DFT results

MS-PBEl run on α-magnesium sesquicarbide finished: formation energy per atom = 0.12 eV/atom; vs measured: formation enthalpy = 79.5 kJ/mol, or 0.165 eV/atom (298 K)
HSE06 run on AuIn8Bi2 [C2/m] (remark: doubtful: it includes the strain energy of another functional's geometry) finished: formation energy per atom = -0.02 eV/atom
r2SCAN run on Hf2TlC MAX phase finished: formation energy per atom = -0.75 eV/atom
rev-vdW-DF2 run on HfSeHBr [R3m] (remark: doubtful: it includes the strain energy of another functional's geometry) finished: formation energy per atom = -1.26 eV/atom
MACE-MPA-0+D3(BJ) (machine-learned potential) run on MgZn2HgTe4 [I-4] finished: formation energy per atom = -0.40 eV/atom
PBEsol run on Ti4MoC4 [I4/m] finished: formation energy per atom = -0.78 eV/atom
PET-OMAD-S (machine-learned potential) run on TiTaNb [I4mm] finished: formation energy per atom = 0.05 eV/atom
PBEsol run on MgY2Ni [P4/mmm] finished: formation energy per atom = -0.23 eV/atom
optPBE-vdW run on Nb4Ru5Co [C2/m] (remark: doubtful: it includes the strain energy of another functional's geometry) finished: formation energy per atom = -0.22 eV/atom
HSE06 run on Y3Au2Zn [P4/mmm] (remark: doubtful: it includes the strain energy of another functional's geometry) finished: formation energy per atom = -0.73 eV/atom
vdW-DF3-opt2 run on Cu12Al3Ge [Im-3m] (remark: doubtful: it includes the strain energy of another functional's geometry) finished: formation energy per atom = -0.13 eV/atom
PBEsol run on CuAg3Cd2Ge2S4Se4 [C2] finished: formation energy per atom = -0.31 eV/atom
WC run on CuAg5As2S8 [C2] (remark: doubtful: it includes the strain energy of another functional's geometry) finished: formation energy per atom = -0.10 eV/atom
PBEsol run on chalcopyrite CuInSe2 [I-42d] (remark: doubtful: it includes the strain energy of another functional's geometry) finished: formation energy per atom = -0.36 eV/atom; vs measured: formation enthalpy = -200 kJ/mol
r2SCAN run on Co4V2SiGe3 [Amm2] finished: formation energy per atom = -0.02 eV/atom
r2SCAN run on Zn2SnSe2S2 [P2] finished: formation energy per atom = -0.68 eV/atom
r2SCAN run on BaAg2VSe3S [P1] (remark: doubtful: it includes the strain energy of another functional's geometry) finished: formation energy per atom = -0.97 eV/atom
r2SCAN run on Mg2ZrAgAuGa2 [P2/m] finished: formation energy per atom = -0.38 eV/atom
HSE06 run on fluorite-type PtAl2 [Fm-3m] (remark: doubtful: it includes the strain energy of another functional's geometry) finished: formation energy per atom = -1.00 eV/atom; vs measured: formation enthalpy = -252 kJ/mol (quoted from the de Boer and Pretorius compilations)
rev-vdW-DF2 run on VWGe4 [P4/mmm] (remark: doubtful: it includes the strain energy of another functional's geometry) finished: formation energy per atom = 0.04 eV/atom
HSE06 run on Ti2ZrMoSeS7 [Cm] (remark: doubtful: it includes the strain energy of another functional's geometry) finished: formation energy per atom = -1.25 eV/atom
r²SCAN+rVV10 run on CrMnSb2O8 [Cmmm] (remark: not the ground state; doubtful: it includes the strain energy of another functional's geometry) finished: formation energy per atom = -1.92 eV/atom
PBEsol run on Mg2ZrTiNi4Bi4 [I-4] finished: formation energy per atom = -0.36 eV/atom
SevenNet-0 (machine-learned potential) run on Hf3Zr2C2N3 [R3m] finished: formation energy per atom = -1.48 eV/atom